compound	symmetry	case	experiment	functional	remark	highest-frequency Γ mode without LO–TO splitting [cm⁻¹]
ordered In$_{0.5}$Al$_{0.5}$SnO$_3$	R3	-	-	MACE-MPA-0 (machine-learned potential)	without LO-TO splitting	587
GeIn$_2$O$_7$Sn	Cm	-	-	SevenNet-0 (machine-learned potential)	without LO-TO splitting	871
KMgP	P4/nmm	-	-	AM05	without LO-TO splitting	348
rock-salt CZr	Fm$\bar{3}$m	-	zone-centre TO phonon 13 THz, or 434 cm⁻¹ (zone-centre optical mode, TO and LO not distinguished)	optB86b-vdW	without LO-TO splitting	429
ordered CuIn$_{0.5}$Ga$_{0.5}$O$_2$	P2/m	-3% uniaxial strain along [100], other dimensions held	-	LDA	without LO-TO splitting	729
P$_4$PdZn	Pc	-	-	PET-MAD-S 1.6 (machine-learned potential)	without LO-TO splitting	473
AgCd$_3$CoNi$_3$	P4mm	-	-	PET-OMat-S (machine-learned potential)	without LO-TO splitting	212
KF	Fm-3m	+2.4% biaxial strain in the (001) plane, other dimensions held	unstrained KF (Fm-3m): highest zone-centre phonon 185.8 cm⁻¹	LDA	without LO-TO splitting	218
ordered Cd$_{0.5}$Zn$_{0.5}$Se	R3m	-	-	MACE-MPA-0 (machine-learned potential)	without LO-TO splitting	194
rock-salt CaO	Fm-3m	+3% biaxial strain in the (001) plane	unstrained CaO (Fm-3m): highest zone-centre phonon 311 cm⁻¹	GGA-PBE	without LO-TO splitting	301
Cd2WMoO8	P2	-	-	MACE-MPA-0 (machine-learned potential)	without LO-TO splitting	827
Al$_2$NP	P3m1	-	-	PBE+D3(BJ)	without LO-TO splitting	645
HfSTe	-	2D sheet, +2.4% biaxial strain in its plane	-	PET-MAD-S 1.6 (machine-learned potential)	without LO-TO splitting	263
Mg$_2$O$_6$SiTi	R3	-	-	MACE-MPA-0 (machine-learned potential)	without LO-TO splitting	718
ordered GaSb$_{0.75}$P$_{0.25}$	P$\bar{4}$3m	on the lattice of In4Sb3P	-	GGA-PBE	without LO-TO splitting	205
Cd$_2$Hg$_2$O$_3$S	P4/mmm	-	-	MACE-MPA-0 (machine-learned potential)	without LO-TO splitting	461
Cl$_4$Zr	P2/c	-3% uniaxial strain along [100], other dimensions held	-	PBE+D3(BJ)	without LO-TO splitting	400
AlLu$_2$O$_6$Sc	P$\bar{6}$m2	-	-	GGA-PBEsol	without LO-TO splitting	805
Ni$_3$O$_4$Zn	Pm$\bar{3}$n	-	-	GGA-PBE	without LO-TO splitting	603
C$_3$Sn$_5$	P$\bar{4}$3m	-	-	PET-OMat-S (machine-learned potential)	without LO-TO splitting	460
MgIn	P4/mmm	-2% biaxial strain in the (110) plane	-	AM05	without LO-TO splitting	225
ordered In$_{0.4}$Ga$_{0.2}$Al$_{0.4}$P	R3m	+3.6% uniaxial strain along [1-100]	-	r²SCAN	without LO-TO splitting	456
ordered Pt$_5$TlAs$_{0.5}$P$_{0.5}$	Pmmm	-	-	PET-OMAD-S (machine-learned potential)	without LO-TO splitting	319
TlSbS2	R-3m	-	-	GGA-PBEsol	without LO-TO splitting	236
cooperite (PtS)	-	+1.5% biaxial strain in the (001) plane, other dimensions held	-	GFN1-xTB (tight binding)	doubtful: it relaxed to a cell whose proportions differ from the given one's by over 8%; without LO-TO splitting	357
MnO$_8$Zn$_6$	Fm$\bar{3}$m	-	-	PET-OMat-S (machine-learned potential)	without LO-TO splitting	538
K$_2$S$_3$	Pnma	-	-	PET-OMAD-S (machine-learned potential)	without LO-TO splitting	430
Mg$_2$O$_3$Zn	P$\bar{3}$m1	+2% biaxial strain in the (0001) plane, other dimensions held	-	GGA-PBEsol	without LO-TO splitting	590
Al$_6$InN$_7$	R$\bar{3}$m	-	-	PET-OMat-S (machine-learned potential)	without LO-TO splitting	785
zinc-blende HgSe	F-43m	+1.2% biaxial strain in the (001) plane	unstrained HgSe (F-43m): highest zone-centre phonon 133 cm⁻¹ (90 K, Raman scattering)	r²SCAN	without LO-TO splitting	116
HgPbSSe	Pmm2	-	-	PET-OMat-S (machine-learned potential)	without LO-TO splitting	196
CrV3O6	R3	-	-	PET-OMat-S (machine-learned potential)	without LO-TO splitting	642